Simulation summary

SevenNet-0+D3(BJ) (machine-learned potential) run on CS14 [R-3m], at 3 GPa finished: cell volume per atom = 21.6 Å^3/atom [lab value: CS14 (R-3m) at ambient pressure: volume 25.30 Å³/atom (diffraction)]
PET-MAD-S 1.6+D3(BJ) (machine-learned potential) run on RbKBr2F2 [Cmcm], +3% biaxial strain in the (100) plane finished: cell volume per atom = 25.9 Å^3/atom
DFT (LDA) run on LaTiAlGe2 [I-4m2] finished: cell volume per atom = 19.4 Å^3/atom
DFT (r2SCAN) run on orthorhombic DyWO4 [No. 65] finished: cell volume per atom = 13.1 Å^3/atom